Q: What does rVV10 give for GaB2As2P (space group Amm2)?
A: The volume is 20.7 Å³ per atom.

Q: What does rSCAN give for orthorhombic Nb₃AlCN₃ (space group Pmm2, no. 25)?
A: The density of states within about 0.2 eV of the Fermi level is 0.325 states/eV per atom.

Q: What does rVV10 give for GaB2Sb2P (space group Amm2)?
A: The density of states within about 0.4 eV of the Fermi level is 0.318 states/eV per atom.

Task: estimate the GGA-PBEsol result for a 2D sheet of BiSbS₃ (-0.75% uniaxial strain in its plane, at right angles to a shortest lattice vector) (remark: doubtful).
Answer: electron affinity 5.24 eV

Task: estimate the PBE+U result for tetragonal Eu₃Pt₄Ge₁₆ (space group I4/mmm, no. 139).
Answer: volume 21.3 Å³ per atom

Task: estimate the PBE0@PBE result for orthorhombic magnesium germanium nitride (+3% biaxial strain in the (001) plane).
Answer: computed band gap 4.21 eV
Experiment gives MgGeN2 (Pna21) a band gap of 4.28 eV (film, optical transmittance).

Q: What does BLYP give for tetragonal Sr₂CoMnO₅ (space group P4/mmm, no. 123) (remark: doubtful: it includes the strain energy of another functional's geometry)?
A: The energy of formation is -2.21 eV per atom.

Task: estimate the GGA-PBEsol result for a 2D sheet of SnSb₂Te₄ (-1.2% biaxial strain in its plane).
Answer: ionization potential 4.85 eV

Task: estimate the PET-OMAD-S (machine-learned potential) result for HfZrTi2Si4 (space group Pmmm) (at 6 GPa).
Answer: volume 15.0 Å³ per atom

Q: What does optB88-vdW give for orthorhombic ScAlNb₂O₈ (space group C222, no. 21) (+2.4% biaxial strain in the (010) plane)?
A: The computed band gap is 1.80 eV.

Task: estimate the GGA-PBEsol result for rhombohedral Zr₄WC₅ (space group R3̄m, no. 166) (-1% biaxial strain in the (0001) plane).
Answer: density of states within about 0.2 eV of the Fermi level 0.237 states/eV per atom, energy relative to the unstrained cell 4.002 meV/atom and mean in-plane stress, positive in tension -5.354 GPa

Q: What does LAK give for bcc iron?
A: The elastic constant C12 is 133.2 GPa, the elastic constant C44 is 106.2 GPa and the largest spin moment on one atom is 2.899 μB.
As measured, it has a C12 of 146.5 GPa (α, single crystal, 293 K, ultrasonic), a C44 of 116 GPa (α (ferrite), single crystal) and an ordered moment of 2.2 μB (bcc, for Fe, 0 K, neutron diffraction).

Q: What does GGA-PBEsol give for cubic La₃Pt₃Bi₄ (space group I4̄3d, no. 220)?
A: The volume is 25.8 Å³ per atom.

Task: estimate the revTPSS result for tetragonal PbCaNb₂O₆ (space group P4/mmm, no. 123).
Answer: density of states within about 0.2 eV of the Fermi level 0.323 states/eV per atom

Q: What does DFT-LDA give for hexagonal Ga₂SbBr (space group P6̄m2, no. 187)?
A: The density of states within about 0.2 eV of the Fermi level is 0.222 states/eV per atom.

Q: What does PBE+D3(BJ) give for rock-salt LiBr (space group Fm-3m)?
A: The Poisson's ratio (Hill average) is 0.227, the longitudinal speed of sound in a polycrystal is 4.030 km/s, the transverse speed of sound in a polycrystal is 2.395 km/s and the elastic Debye temperature is 293.2 K.
When it is measured, the Poisson's ratio is 0.259 (rock salt, 300 K, Hill average of single-crystal elastic constants, ultrasonic pulse), the longitudinal speed of sound is 3.62 km/s (298 K), the transverse speed of sound is 2.07 km/s (at 298 K) and the Debye temperature is 249 K (NaCl structure, 298 K, from elastic constants, from room-temperature elastic constants).

Task: estimate the PW91 result for trigonal ordered Sn₀.₃₇₅Si₀.₆₂₅ (space group P3m1, no. 156).
Answer: density of states within about 0.2 eV of the Fermi level 0.069 states/eV per atom

Task: estimate the MACE-MPA-0 (machine-learned potential) result for rhombohedral Ru₄PbSi₃ (space group R3, no. 146).
Answer: shear modulus (Hill average) 72.96 GPa, Young's modulus (Hill average) 188.6 GPa, elastic constant C11 292.1 GPa, elastic constant C12 127.5 GPa, elastic constant C13 92.49 GPa and elastic constant C33 195.7 GPa

Task: estimate the AM05 result for orthorhombic ordered Ta₀.₅Nb₀.₅O₂ (space group Cmmm, no. 65).
Answer: energy of formation -2.60 eV per atom

Task: estimate the LDA+SOC result for trigonal ordered MoS₁.₅Te₀.₅ (space group P3m1, no. 156) (-4.5% biaxial strain in the (0001) plane).
Answer: mean electron mass 0.49 electron masses

Task: estimate the r²SCAN result for Li2ZrSO6 (space group R3) (remark: doubtful).
Answer: hole mass (harmonic mean over directions) 2.469 m_e

Q: What does rev-vdW-DF2 give for tetragonal MoTi₃Nb₂N₆ (space group P4/mmm, no. 123) (on the lattice of HfTi3Nb2N6)?
A: The density of states within about 0.4 eV of the Fermi level is 0.550 states/eV per atom.

Q: What does GGA-PBEsol give for mercuric telluride-II?
A: The volume is 27.2 Å³ per atom.
In the lab, HgTe (F-43m) shows a volume of 33.85 Å³/atom (diffraction).

Q: What does GGA-PBEsol give for tetragonal PtNiGa₂ (space group P4/mmm, no. 123) (+1.2% biaxial strain in the (001) plane)?
A: The density of states within about 0.2 eV of the Fermi level is 0.472 states/eV per atom, the energy relative to the unstrained cell is 0.309 meV/atom and the mean in-plane stress, positive in tension is 0.374 GPa.